Computed values

Compound; Symmetry; System; Theory; Remark; Result; expt.
Sc3AlO6; R3; -; SevenNet-0 (machine-learned potential); -; average volume per atom 11 Å^3/atom; -
rutile HfO2; P42/mnm; -; DFT (PBE); -; average volume per atom 13 Å^3/atom; HfO2 (P21/c): volume = 11.53 Å³/atom (diffraction)
NbWS4; -; free-standing 2D crystal; DFT (PBEsol); -; density of states N(E) averaged over approximately E_F ± 0.2 eV 0.453 states/eV per atom; -
6H-SiC; #186; +0.5% biaxial strain parallel to (0001); GW (G0W0@PBE); -; calculated E_g 2.8 eV; unstrained SiC (6H, P63mc): band gap = 3.0 eV (300 K)
alpha-Mg3Bi2; P-3m1; -; DFT (PBEsol); -; B_0 39 GPa; bulk modulus = 38.4 GPa (resonant ultrasound spectroscopy)
K2SnTe3; #64; -; r²SCAN0; -; calculated direct band gap 2.469 eV; -
B1 AgF; -; -; PBE+D3; -; average volume per atom 16 Å^3/atom; volume = 14.89 Å³/atom (diffraction)
CdBeZn2Se2Te2; #35; -; HSE06@PBE; -; calculated direct band gap 1.991 eV; -
GeS; #160; -1% biaxial strain parallel to (0001); rev-vdW-DF2; -; "a 3.760 angstrom; unit-cell parameter c 9.953 angstrom; density 4.280 g cm⁻³; mean nearest-neighbour distance 2.543 angstrom; minimum first-shell distance around Ge 2.543 angstrom; largest Ge–ligand distance in the first coordination shell 2.543 angstrom"; unstrained GeS (amorphous): density = 3.31 g/cm³ (freshly precipitated powder)
K2NaWF6; Fm-3m; -; WC; -; calculated E_g 0.0 eV; -
SiPb; P63/mmc; -; DFT (r2SCAN); -; "density of states N(E) averaged over approximately E_F ± 0.2 eV 0.556 states/eV per atom; isotropic shear modulus μ (Hill approximation) 19.83 GPa; Young's modulus (Voigt–Reuss–Hill average) 53.02 GPa; elastic stiffness coefficient c11 68.98 GPa; elastic stiffness coefficient c12 39.45 GPa; elastic stiffness coefficient c13 46.63 GPa"; -
α-Mg3Sb2; -; +1% biaxial strain parallel to (11-20); DFT (r2SCAN); -; calculated direct band gap 1.754 eV; -
ordered CdSe0.375Te0.625; #6; [010] axis strained uniaxially by -2.4%; HSE03; -; calculated direct band gap 0.847 eV; -
TiP-type ZrAs; P63/mmc; -; PET-OMat-S (machine-learned potential); -; B_0 115 GPa; -
AuCu6; #166; [0001] axis strained uniaxially by -0.5%; DFT (LDA); -; density of states N(E) averaged over approximately E_F ± 0.2 eV 0.296 states/eV per atom; -
Cu2O; Pn-3m; at 6 GPa; DFT (PBEsol); doubtful; ΔV/V_0 -4.095 %; -
pyrochlore Bi2Sn2O7; Fd-3m; +1.5% biaxial strain in the (001) plane; DFT (PBEsol); -; "density 8.345 g cm⁻³; mean nearest-neighbour distance 2.146 angstrom; minimum first-shell distance around Sn 2.079 angstrom; largest Sn–ligand distance in the first coordination shell 2.093 angstrom; lattice strain Δd/d_0 of the (001) planes -1.247 %"; -
In2Al2As2SbP; P1; P1 order with 56% unlike pairs; MACE-MPA-0 (machine-learned potential); -; total energy with respect to the Pm-ordered phase -0.775 meV/atom; -
Mn2Sb2Te5; P-3m1; -; HSEsol; -; maximum site-projected spin moment 4.485 Bohr magnetons; -
Li2TaNbO6; #146; +2.4% biaxial strain parallel to (0001); DFT (r2SCAN); doubtful; m_e* 1.35 m_0; -
In2Ga4ScAlS12; P1; -; MACE-MPA-0 (machine-learned potential); doubtful: it relaxed to a cell whose proportions differ from the given one's by over 8%; average volume per atom 22 Å^3/atom; -
Ga7N4P3; #160; -; DFT (PBEsol); -; formation energy -0.3 eV/atom; -
B12PbGe; #123; -; DFT (PBEsol); doubtful; m_e* 0.28 m_0; -
antifluorite Rb2S; Fm-3m; -2% biaxial strain in the (001) plane; MACE-MPA-0 (machine-learned potential); without LO-TO splitting; highest phonon wavenumber at q = 0 (without LO–TO splitting) 141 cm⁻¹; -